Computed values

* orthorhombic VMo2WS8 in Pmm2, #25, (001) in-plane biaxial strain of +4.5%, no out-of-plane cell relaxation: PBE+D3(BJ) mean distance to the nearest neighbour 2.384 Å, shortest distance from V to its first shell of neighbours 2.356 Å, longest distance from V to its first shell of neighbours 2.373 Å
* orthorhombic GaTlSe2 in I222, #23, uniaxially strained by +3% along [010]: PET-OMat-S (machine-learned potential) volume 28.0 Å³/atom [experimental value: unstrained GaTlSe2 (I4/mcm): volume = 26.01 Å³/atom (diffraction)]
* orthorhombic VW2Ti3N6 in Amm2, #38, at a pressure of 2 GPa: DFT (LDA) density of states within about 0.4 eV of the Fermi level 0.407 states/eV per atom
* SnS2, sheet, under an in-plane biaxial strain of +0.75%: DFT (LDA) ionization potential 6.94 eV